We ran HISS+SOC on BeGaAlTe4 (space group I-4) (+1.6% biaxial strain in the (001) plane, other dimensions held) (remark: without LO-TO splitting) and found that its highest Γ-point phonon frequency is 444 cm^-1.

We ran HSE06 on InAl₅AsSb₅ (space group P3m1) ((112̄0) plane strained biaxially by +1.5%) (remark: without LO-TO splitting) and found that its highest Γ-point phonon frequency is 352 cm^-1.

We ran HSE06 on La₂Pt₂O₃N (space group Fmmm) (remark: without LO-TO splitting) and found that its highest Γ-point phonon frequency is 805 cm^-1.

When silver zinc vanadium oxide (AgZnVO₄) (space group I4̄) is calculated with PBEsol (remark: without LO-TO splitting), the highest Γ-point phonon frequency is 827 cm^-1.

We ran r2SCAN on strontium titanium oxide (SrTiO₃) (space group R3̄) ((101̄0) plane strained biaxially by -1.5%) (remark: without LO-TO splitting) and found that its highest Γ-point phonon frequency is 711 cm^-1. Experiment gives unstrained SrTiO3 (cubic perovskite, Pm-3m) a highest zone-centre phonon of 546 cm⁻¹ (earlier experimental reports).

We ran PBEsol on Al₄P₃As (space group R3m) (under an applied pressure of 2 GPa) (remark: without LO-TO splitting) and found that its highest Γ-point phonon frequency is 465 cm^-1.

We ran SevenNet-0 (machine-learned potential) on zinc tin sulfide (ZnSnS₃) (space group R3̄) (remark: doubtful: it relaxed to a cell whose proportions differ from the given one's by over 8%; without LO-TO splitting) and found that its highest Γ-point phonon frequency is 283 cm^-1.

When Sr5MgS6 (space group C2/m) is calculated with PBEsol (remark: without LO-TO splitting), the highest Γ-point phonon frequency is 260 cm^-1.

When cooperite (PtS) ((110) plane strained biaxially by -1.6%) is calculated with r2SCAN (remark: without LO-TO splitting), the highest Γ-point phonon frequency is 486 cm^-1.

When the Mo-Pd-Ir compound Mo₂Pd₅Ir (space group Amm2) (+1.12% shear, axes [100] and [001]) is calculated with SevenNet-0 (machine-learned potential) (remark: without LO-TO splitting), the highest Γ-point phonon frequency is 201 cm^-1.

We ran r2SCAN on NbAsS (space group Immm) (+3% uniaxial strain along [001]) (remark: without LO-TO splitting) and found that its highest Γ-point phonon frequency is 311 cm^-1.

When Ca2InCuP2 (space group P-6m2) (on the lattice of Ca2AuCuP2) is calculated with r2SCAN (remark: without LO-TO splitting), the highest Γ-point phonon frequency is 386 cm^-1.

When BaLaH5 (space group C2/c) is calculated with r2SCAN (remark: without LO-TO splitting), the highest Γ-point phonon frequency is 1197 cm^-1.

We ran r2SCAN on K2TeBr4I2 (space group I4/m) (-3% biaxial strain in the (001) plane) (remark: without LO-TO splitting) and found that its highest Γ-point phonon frequency is 179 cm^-1.

When silver bismuth gallium telluride (Ag₂BiGaTe₄) (space group I4̄) is calculated with LDA (remark: without LO-TO splitting), the highest Γ-point phonon frequency is 201 cm^-1.

We ran PET-OMat-S (machine-learned potential) on the V-Au compound V₂Au (space group C2/m) (remark: without LO-TO splitting) and found that its highest Γ-point phonon frequency is 282 cm^-1.

We ran r2SCAN on SiGeO₄ (space group P1) (+1% biaxial strain in (100), no Poisson relaxation) (remark: without LO-TO splitting) and found that its highest Γ-point phonon frequency is 1117 cm^-1.

When Ga₂S₂Te (space group I4₁md) (+1.5% biaxial strain in (110), no Poisson relaxation) is calculated with PBEsol (remark: without LO-TO splitting), the highest Γ-point phonon frequency is 368 cm^-1.

We ran PBEsol on strontium tin oxide (SrSnO₃) (space group R3̄c) (remark: without LO-TO splitting) and found that its highest Γ-point phonon frequency is 733 cm^-1.

When lutetium scandium tantalum oxide (LuScTa₂O₈) (space group C2) (constrained to the YLuTa₂O₈ lattice) is calculated with r2SCAN (remark: without LO-TO splitting), the highest Γ-point phonon frequency is 792 cm^-1.

We ran MACE-MPA-0 (machine-learned potential) on the Sr-Ag-Zn-In compound SrAgZn₂In (space group Imm2) (remark: without LO-TO splitting) and found that its highest Γ-point phonon frequency is 147 cm^-1.

When the Pd-Cu-Zn compound PdCuZn₂ (space group P4/mmm) is calculated with PET-OMAD-S (machine-learned potential) (remark: doubtful: it relaxed to a cell whose proportions differ from the given one's by over 8%; without LO-TO splitting), the highest Γ-point phonon frequency is 207 cm^-1.

When In4AlP4As (space group Imm2) (-1.5% biaxial strain in the (010) plane) is calculated with r2SCAN (remark: without LO-TO splitting), the highest Γ-point phonon frequency is 408 cm^-1.

We ran HSEsol on TiNi2Si2 (space group I4/mmm) (remark: without LO-TO splitting) and found that its highest Γ-point phonon frequency is 571 cm^-1.

When cubic BaSi₂ is calculated with LDA (remark: without LO-TO splitting), the highest Γ-point phonon frequency is 376 cm^-1. Measurements on BaSi2 (orthorhombic, Pnma) find a highest zone-centre phonon of 486 cm⁻¹ (film, Raman microscopy).

When B2 PdIn ([111] axis strained uniaxially by +0.75%) is calculated with SOGGA (remark: without LO-TO splitting), the highest Γ-point phonon frequency is 154 cm^-1.

When the Ca-Pd-Sn compound Ca₂Pd₂Sn (space group Immm) is calculated with MACE-MPA-0 (machine-learned potential) (remark: without LO-TO splitting), the highest Γ-point phonon frequency is 171 cm^-1.

We ran PBEsol on K2CdSiTe4 (space group I-42m) (+2.4% shear strain between [110] and [001]) (remark: without LO-TO splitting) and found that its highest Γ-point phonon frequency is 335 cm^-1.

When γ-InSe (space group R3m) (+2.25% shear strain between [1-100] and [11-20]) is calculated with LDA (remark: without LO-TO splitting), the highest Γ-point phonon frequency is 230 cm^-1. When unstrained InSe (gamma (layered), R3m) is measured, the highest zone-centre phonon is 227 cm⁻¹ (Raman).

We ran PBEsol on the Sr-Ag compound Sr₂Ag (space group Pnnm) (under an applied pressure of 4 GPa) (remark: without LO-TO splitting) and found that its highest Γ-point phonon frequency is 161 cm^-1.

We ran PBEsol on rubidium silver iodide (Rb₃AgI₂) (space group Immm) (remark: without LO-TO splitting) and found that its highest Γ-point phonon frequency is 79 cm^-1.

We ran SOGGA on tetragonal YC₂ (space group I4/mmm) ((001) plane strained biaxially by -1%) (remark: without LO-TO splitting) and found that its highest Γ-point phonon frequency is 1631 cm^-1.